First-principles data

Formula; Space group; Case; Functional; Remark; Result; experiment
hexagonal manganese monotelluride; -; -; DFT (PBE); -; average volume per atom 23 Å³ per atom; volume 25.25 Å³/atom (diffraction)
TiYAl2O6; P4/mmm, no. 123; at 20 gigapascals; hybrid DFT (HSE06); -; largest local magnetic moment (spin contribution) 0.958 μB; -
NaCl-type lutetium monosulfide; -; -; PBE+D3(BJ); without LO-TO splitting; ω_max(Γ) 286 cm-1; -
NaCl-type strontium monoxide; -; -; GW (G₀W₀@PBE); -; calculated Eg (direct) 5.002 eV; smallest direct gap 5.79 eV (at X, at an unstated temperature, by optical measurements, on a single crystal)